Calculated properties

## lithium azide (No. 12)
hybrid DFT (HSE06) results
bulk modulus calculated with the HSE06 hybrid functional: 35 GPa
HSE06 shear modulus G: 14 GPa
E (HSE06): 36 GPa
experiment: bulk modulus = 19.1 GPa (equation of state)